Computed values

At the r2SCAN+rVV10 level, NdTe6Tl9 (I4/m) shows a minimum swap energy ΔE_swap over pairs of unlike atoms of 0.43 eV.
At the r2SCAN, from the Fermi surface level, NbFeAl (Cmcm) shows a mean free-carrier plasma frequency ω_pl of 2.12 eV.
According to hybrid DFT (HSE06), BrCu2S (I-42d) has a calculated band gap E_g of 0.0 eV.
According to r2SCAN+rVV10, BiMoO4 (Cmcm) (remark: with most of the surface rearranged) has a crystal elongation from the Wulff construction of 1.1, a flatness of the Wulff polyhedron of 1.11, a fractional area of the dominant set of symmetry-equivalent faces on the Wulff polyhedron of 37 % and a sphericity of the equilibrium crystal shape of 0.944.
According to DFT (r2SCAN), Bi4Pt2Rh (C2/m) has an enthalpy of formation of -0.3 eV per atom.
Experiment gives N2SrZn2 (P-3m1) a band gap of 1.6 eV (powder). At the hybrid DFT (HSE06) level, N2SrZn2 (P-3m1) shows a calculated smallest direct band-gap energy E_g,dir of 1.65 eV.
At the r2SCAN+rVV10 level, ordered Cd0.8Zn0.2S (I-4m2) shows a V/N of 24 Å3/atom.
According to DFT (r2SCAN), a dilute Au solute in ScTi4N6 (Cmcm) has a solution energy of Au on the Ti site of 3.89 eV, an enthalpy of solution of Au substituting for Ti at the solubility limit of 3.89 eV and an Au_Ti defect relaxation volume ΔV_rel of 8.3 Å3.
According to DFT (r2SCAN), a layered perovskite O4Sr2V(100) slab has a r2SCAN-calculated energy of nondissociative adsorption of CH4 of -0.22 eV.
According to DFT (r2SCAN), HgP (C2/m) has an enthalpy of formation of 0.1 eV per atom.
At the G0W0 from r2SCAN (with r2SCAN's spin-orbit coupling added) level, Ge2KN3 (Cmc2_1) shows a calculated smallest direct gap from G0W0 with spin-orbit coupling of 3.58 eV and a calculated difference between the direct and fundamental band gaps (G0W0+SOC) of 0.00 eV.
At the r2SCAN+rVV10 level, ordered InTe0.5Se0.5 (P-6m2) shows a bulk elastic modulus of 25 GPa.
According to r2SCAN+rVV10, Ge2SiSe6 (Ibam) has a V/N of 27 Å3/atom.
At the DFT (r2SCAN) level, AgCdY2 (P4/mmm) shows a theoretical density of 6.62 g/cc, a formation energy with respect to competing phases of 5 meV/atom, a cohesive energy (E_coh) of 3.40 eV per atom and a density of states at the Fermi level of 0.73 per eV per atom.
At the r2SCAN+rVV10 level, a Ba2Si(001) slab (Pnma) shows an ionization potential (IP) of 2.1 eV.
At the hybrid DFT (HSE06) level, Mg2O3Zn (P-3m1) shows an n-type Fermi surface complexity factor N_v*K* from HSE06 of 1, a minimum eigenvalue of the electron effective mass tensor at the HSE06 level of 0.34 mₑ, a maximum eigenvalue of the electron effective mass tensor at the HSE06 level of 0.34 mₑ, an assured HSE06 conduction-band complexity factor of 1, an assured DOS mass m_d* for electrons from HSE06 of 0.33 mₑ and a HSE06 minimum same-k energy spacing from the lowest conduction band to the next near the conduction band minimum (up to 5 eV) of 3.22 eV.
According to DFT (r2SCAN), AsCdP (Pna2_1) has a theoretical density of 4.73 g/cc, a formation energy with respect to competing phases of 27 meV/atom and a cohesive energy (E_coh) of 2.59 eV per atom.
According to DFT (r2SCAN), Y2WO6 (P212121) has a surface oxygen vacancy formation energy of 4.19 eV.
According to r2SCANh, MgO3Zn2 (Imm2) has a V/N of 12 Å3/atom.
According to DFT (r2SCAN), the (001) surface of Er3Rh3Ga8 (Immm) has an E_surf of 1.2 J m-2.
At the DD-r2SCANH with spin-orbit coupling level, TlAgS (Pnma) shows a calculated band gap E_g of 1.0 eV.
According to DFT (r2SCAN), LiO2Sc (R-3m) has a net magnetization of 0.0 μ_B/atom.
At the DFT (r2SCAN) level, Cd3Er (Cmcm) (remark: 4f moments left out) shows a net magnetization of 0.0 μ_B/atom.
At the hybrid DFT (HSE06) level, ordered MgSe0.875S0.125 (F-43m) shows a calculated SOC-corrected band gap of 3.51 eV.
According to DFT (r2SCAN), Au2PrSi2 (I4/mmm) has an enthalpy of formation of -0.7 eV per atom.
At the DFT (r2SCAN) level, Al3CuGe2Sc3 (P-62m) shows a bulk elastic modulus of 101 GPa.
At the hybrid DFT (HSE06) level, Ti3As4O12 (Ccc2) shows a calculated smallest direct band-gap energy E_g,dir of 3.09 eV, a calculated SOC-corrected band gap of 3.06 eV, a theoretical density of 4.18 g/cc and a formation energy with respect to competing phases of 111 meV/atom.
According to DFT (r2SCAN), O7Si2Sn2 (P-1) has an enthalpy of formation of -2.3 eV per atom.
According to r2SCAN+rVV10, against HSE06's band edges, Cd on Si's site in SiSeS (P21/c) has a donor level below the CBM of 3.23 eV, a defect acceptor level above the valence band edge of 1.88 eV and a deepest defect level measured from the nearest band edge of 1.81 eV.
At the HSE06+D3 level, BrCu2Se (I-42d) shows an enthalpy of formation of -0.2 eV per atom.
According to DD-RSH-CAM with spin-orbit coupling, C3La2N6 (C2/c) has a calculated band gap E_g of 4.8 eV.
At the r2SCAN+rVV10 level, BiMgNa (P-62m) shows a calculated band gap E_g of 0.0 eV.